Computed values

1. Zr3Ge3N8 (R3): SevenNet-0 (machine-learned potential) volume 14.0 Å³ per atom
2. Bi₂O₇Ru₂ (#227), -1% equibiaxial strain in (001): LDA volume 11.9 Å³ per atom
3. ordered In₀.₂Ga₀.₄Al₀.₄As (#8), -2% uniaxial deformation along [010]: PET-OMAD-S (machine-learned potential) volume 23.6 Å³ per atom
4. ordered Hf₀.₅Zr₀.₅N (#187): PBE volume 11.9 Å³ per atom
5. L12 TiPd3 (Pm-3m): PBEsol volume 14.5 Å³ per atom [experiment: volume 13.94 Å³/atom (diffraction)]
6. ordered Hf₀.₇₅Ti₀.₂₅O₂ (#71): PET-OMat-S (machine-learned potential) volume 12.2 Å³ per atom
7. Sc2Pt3Si2 (Pbam), +1.5% biaxial strain in the (010) plane: PBE volume 16.6 Å³ per atom [experiment: unstrained Sc2Pt3Si2 (Pbam): volume 15.87 Å³/atom (298 K, diffraction)]
8. ordered Sn₀.₅Si₀.₅O₂ (#7), +3% uniaxial deformation along [010]: PET-MAD-S 1.6 (machine-learned potential) volume 17.7 Å³ per atom